Calculated properties

orthorhombic Ir<sub>5</sub>Pt intermetallic (Cmmm, #65), -1% biaxial strain in the (001) plane
functional: DFT-PBEsol
calculated band gap: 0.00 eV

Ta2Nb5 (R-3m)
functional: WC
calculated band gap: 0.00 eV

calcium oxide (CaO), -0.8% biaxial strain in the (111) plane
functional: N12
remark: without LO-TO splitting
maximum zone-center phonon frequency (no LO-TO splitting): 276 cm-1
observed: unstrained CaO (Fm-3m): highest zone-centre phonon 295 cm⁻¹ (infrared dielectric response)

Ti2TaNbCu8 (C2/m, no. 12)
functional: hybrid DFT (HSE06)
formation energy from the elements: 0.00 eV per atom